Simulation summary

CHGNet 0.3.0 (machine-learned potential) run on MgCuO₂ [P3m1] finished: stiffness matrix element C44 = 20.40 GPa, Poisson's ratio (Hill) = 0.415, longitudinal wave velocity of the polycrystalline aggregate = 5.455 km/s, isotropic aggregate VS = 2.081 km/s, elastic Debye temperature θD = 308.1 K
r²SCAN run on hexagonal perovskite rubidium nickel trichloride finished: cell length a = 6.968 angstrom, cell parameter along the c axis = 5.884 angstrom, crystal density = 3.362 g/cm^3, mean nearest-neighbour distance = 2.619 angstrom, minimum first-shell distance around Ni = 2.402 angstrom, longest Ni–X distance (X = first-shell neighbor) = 2.402 angstrom; vs measured: a = 6.93, c = 5.89 Å (20 K, indexing of a neutron Laue pattern)
PBE run on TiV₃O₈ [Cmmm] finished: volume per atom = 10.2 Å³/atom
MACE-MPA-0+D3(BJ) (machine-learned potential) run on TaSbO₅ [Pmc2₁] (remark: doubtful) finished: volume per atom = 14.1 Å³/atom
PBE+D3(BJ) run on SrAl₃Ga [Cmme] (remark: doubtful: it includes the strain energy of another functional's geometry) finished: formation energy from the elements = -0.26 eV/atom
PBE+U run on Na₄Ni₃ZnF₁₂ [Im3̄m] finished: cell length a = 8.003 angstrom
EAM (force field) run on FeCoPt [Imm2] finished: bulk modulus B0 = 194 GPa
PBEsol+D3+SOC run on Al₄Se₃S [P3m1], +3% biaxial strain in the (0001) plane finished: calculated bandgap = 0.93 eV
r²SCAN run on Hf3Nb3Al2C4 [P3m1] finished: formation energy from the elements = -0.82 eV/atom
PBE0@PBE run on SrCaHf₂O₆ [Pmm2] finished: calculated minimum direct energy gap = 6.474 eV
HSE06 run on Cd3HgZnSe5 [Cm] finished: calculated bandgap = 1.24 eV
TPSS run on Ti₄NbC₂N₃ [R3m] (remark: doubtful: it includes the strain energy of another functional's geometry) finished: formation energy from the elements = -1.40 eV/atom